Simulation summary

ordered GeZr₀.₅Ti₀.₅O₃ in P4/mmm
functional: SevenNet-0 (machine-learned potential)
cell volume per atom: 13 Å³ per atom

cubic GeS in Fm-3m
functional: DFT (PBEsol)
cell volume per atom: 19 Å³ per atom
experimental value: GeS (Pnma): volume 20.54 Å³/atom (diffraction)

In2GaAlSe6 in R3, -1.5% uniaxial strain along [11-20]
functional: DFT (PBE)
cell volume per atom: 24 Å³ per atom

CuFeMg₁₄O₁₆ in P4/mmm
functional: DFT (LDA)
cell volume per atom: 9 Å³ per atom

TiW5N6 in P-31m
functional: PET-OMat-S (machine-learned potential)
cell volume per atom: 10 Å³ per atom

WMo3SeTe7 in Pm
functional: r2SCAN+D3(BJ)
cell volume per atom: 25 Å³ per atom

cubic Laves phase Cr₂Nb
functional: PET-OMat-S (machine-learned potential)
cell volume per atom: 14 Å³ per atom
experimental value: volume 14.13 Å³/atom (diffraction)

hexagonal CK₂O₃, -1.5% uniaxial strain along [0001]
functional: DFT (PBE)
cell volume per atom: 17 Å³ per atom
experimental value: unstrained CK2O3 (P21/c): volume 15.66 Å³/atom (diffraction)

O₂Ti(B) in C2/m, +3.6% uniaxial strain along [001]
functional: AM05
cell volume per atom: 12 Å³ per atom
experimental value: unstrained TiO2 (P42/mnm): volume 10.41 Å³/atom (diffraction)

Al₂NaNbO₆ in P4mm
functional: DFT (PBE)
cell volume per atom: 13 Å³ per atom

CoFe₃Ni₅Pt₃ in Pmm2, +1% biaxial strain in the (001) plane
functional: DFT (PBEsol)
cell volume per atom: 12 Å³ per atom

CrMoO6 in P21/m, -0.75% biaxial strain in the (001) plane
functional: rev-vdW-DF2
cell volume per atom: 12 Å³ per atom